Simulation summary

Task: estimate the r2SCAN result for the (010) face of Ga3AlPAs3 (Cm) (slab thickness = 6.0 Å).
Answer: surface energy 0.84 J/m2

Q: What does PBE give for the (10-10) surface of PdNiSi (P-62m) (10.7 Å film)?
A: The density of states within about 0.2 eV of the Fermi level is 0.353 states/eV per atom.

Q: What does MACE-MPA-0 (machine-learned potential) give for Al8PAs7 (Cm)?
A: The energy of formation is -0.50 eV/atom.

Task: estimate the PBE result for In substituting for Si (site 3 of 4) in HfZrTi2Si4 (Pm) (12.5% In).
Answer: density of states within about 0.4 eV of the Fermi level 0.446 states/eV per atom

Q: What does LDA give for CaNi2Si (P63/mmc) (remark: doubtful: it includes the strain energy of another functional's geometry)?
A: The energy of formation is -0.60 eV/atom.

Task: estimate the PBE result for neutral interstitial O in Nb2CO (P-6m2) (supercell of 36 atoms).
Answer: density of states within about 0.4 eV of the Fermi level 0.137 states/eV per atom

Task: estimate the PBE result for a (001)-oriented film of iron (roughly 7 angstroms thick) (remark: doubtful).
Answer: height between the outermost atoms 5.655 Å

Q: What does PBE give for the (100) face of Be3Ni (I4/mmm) (slab thickness = 7.8 Å)?
A: The density of states within about 0.2 eV of the Fermi level is 0.308 states/eV per atom.

Task: estimate the r2SCAN result for ScGaBiAlO6 (R3).
Answer: hole mass (harmonic mean over directions) 1.669 m_e and highest zone-centre vibration of the computed cell 709.0 cm⁻¹

Task: estimate the PBE result for ordered Ge1.5Si1.5N4 (Cc).
Answer: shear modulus (Hill average) 107.5 GPa and Young's modulus (Hill average) 271.4 GPa

Task: estimate the r2SCAN result for B2 HfCo (remark: not the ground state).
Answer: computed band gap 0.00 eV

Task: estimate the LDA result for the (0001) face of ilmenite-type lithium tantalate (slab thickness = 19.3 Å) (remark: doubtful: it includes the strain energy of another functional's geometry).
Answer: surface energy 0.32 J/m2

Task: estimate the LDA result for the (0001) face of scandia (P-3m1) (slab thickness = 5.5 Å) (remark: doubtful: it includes the strain energy of another functional's geometry).
Answer: surface energy 0.94 J/m2

Q: What does PBEsol give for the (0001) face of tantalum digermanide (P6222) (slab thickness = 6.7 Å)?
A: The work function is 4.39 eV.

Task: estimate the AM05 result for the (010) surface of NaAlO2 (Pna21) (7.1 Å film).
Answer: ionization energy 5.56 eV

Task: estimate the PET-OMAD-S (machine-learned potential) result for neutral Ti on the Nb site in HfTi2NbN4 (P-1) (32-atom supercell, elemental reference states).
Answer: defect formation energy -1.40 eV

Task: estimate the PET-OMAD-S (machine-learned potential) result for the (11-20) surface of YScInN3 (P3m1) (6.7 Å film).
Answer: surface energy 1.98 J/m2

Task: estimate the revTPSS result for the (11-20) face of Sn3Se2Te (P-3m1) (slab thickness = 8.7 Å).
Answer: electron affinity 3.77 eV

Task: estimate the PBEsol result for Fe6Co5Ni (Cmmm).
Answer: volume 11.0 Å³/atom

Task: estimate the PBEsol result for Cs4NaAgTa2S8 (F222).
Answer: hole mass (harmonic mean over directions) 1.746 m_e and energy of mixing from Cs2AgTaS4 and Cs2NaTaS4 in the Fddd structure 15.67 meV/atom

Q: What does PBE give for the (10-10) face of hexagonal-diamond germanium (slab thickness 13.9 Å, H-passivated)?
A: The electron affinity is 3.73 eV.

Task: estimate the HSE06@PBE result for an ultrathin sheet of ordered MoS1.5Se0.5 (C2/m) (3 ML).
Answer: computed band gap 1.50 eV
As measured, MoS1.5Se0.5 (alloy, P63/mmc) has an optical gap of 1.79 eV (1 layer, photoluminescence).

Task: estimate the HSE06@PBE result for CsKAgInCl6 (F-43m).
Answer: computed band gap 2.23 eV

Q: What does HSE03 give for a neutral Ti vacancy (site 1 of 2) in ordered Hf0.25Ti0.75O2 (C222) (supercell of 36 atoms)?
A: The computed widest gap near the Fermi level is 2.494 eV, the computed gap between filled and empty levels is 0.103 eV, the net spin moment of the cell is 4 μB and the largest spin moment on one atom is 0.963 μB.

Q: What does PBE+D3(BJ) give for a neutral Nb vacancy in NbMoS2Se2 (P3m1) (24-atom supercell, elemental reference states)?
A: The defect formation energy is 4.68 eV.

Task: estimate the PBE0@PBE result for the (110) surface of zinc-blende ZnSe (F-43m) (12.0 Å film).
Answer: computed smallest direct gap 3.463 eV
As measured, bulk ZnSe (F-43m) has a band gap of 2.7 eV (bulk).

Task: estimate the PBE result for the (010) surface of TiMo2 (Fmmm) (4.6 Å film).
Answer: density of states within about 0.2 eV of the Fermi level 1.575 states/eV per atom

Q: What does PBEsol give for Ga5N2SbAs2 (P1) (remark: doubtful)?
A: The density of states within about 0.4 eV of the Fermi level is 0.013 states/eV per atom.

Task: estimate the PBEsol result for the (001) face of ordered W0.5Mo0.5 (Imma) (slab thickness = 8.9 Å).
Answer: work function 4.82 eV

Q: What does WC give for an ultrathin sheet of molybdenum diselenide?
A: The electron affinity is 3.97 eV.

Q: What does PET-OMat-S (machine-learned potential) give for HfGeW2O10 (Pmm2)?
A: The volume is 13.1 Å³/atom.

Task: estimate the PET-OMat-S (machine-learned potential) result for Mn3CuC (R-3m).
Answer: volume 11.4 Å³/atom